Calculated properties

DFT-LDA gives Tl4CdI6 (space group P4/mnc) a formation energy of -0.56 eV/atom.

vdW-DF3-opt2 predicts that orthorhombic Rh2Si (space group No. 62) has a formation energy of -0.70 eV/atom.

HSE06 hybrid DFT gives tetragonal La4InSbS9 (space group No. 92) a formation energy of -1.80 eV/atom.

r²SCAN+rVV10, corrected for spin-orbit coupling predicts that trigonal Ba3Bi2TeO9 (space group No. 165) has a formation energy of -2.11 eV/atom.

r2SCAN meta-GGA gives Ce7Ni3 (space group P63mc) a formation energy of -0.14 eV/atom.

In the lab, LaFeO3 (Pnma) shows a formation enthalpy of -1374 kJ/mol (298 K). optB88-vdW gives orthorhombic lanthanum ferrite a formation energy of -2.68 eV/atom.

r²SCAN+D4 predicts that monoclinic KCu3S2 (space group No. 12) has a formation energy of -0.56 eV/atom.

revPBE+D3 predicts that orthorhombic Re3B (space group No. 63) has a formation energy of -0.25 eV/atom.

In the lab, FeI2 (P-3m1) shows a formation enthalpy of -24.2 kcal/mol (298 K). DFT (PBE) predicts that CdI2-type iron(II) iodide has a formation energy of -0.09 eV/atom.

In experiments on TiSi2 (Fddd), the formation enthalpy is -170.9 kJ/mol (powder, high-temperature calorimetry). DFT (PBE) predicts that C54 titanium disilicide has a formation energy of -0.56 eV/atom.

In the lab, IrS2 (Pnma) shows a formation enthalpy of -138 kJ/mol, or -0.4768 eV/atom. r²SCAN0 gives orthorhombic iridium disulfide (IrS2) (space group No. 62) a formation energy of -0.65 eV/atom.

B3LYP predicts that Tl2Cd2(SO4)3 (space group P213) has a formation energy of -1.40 eV/atom.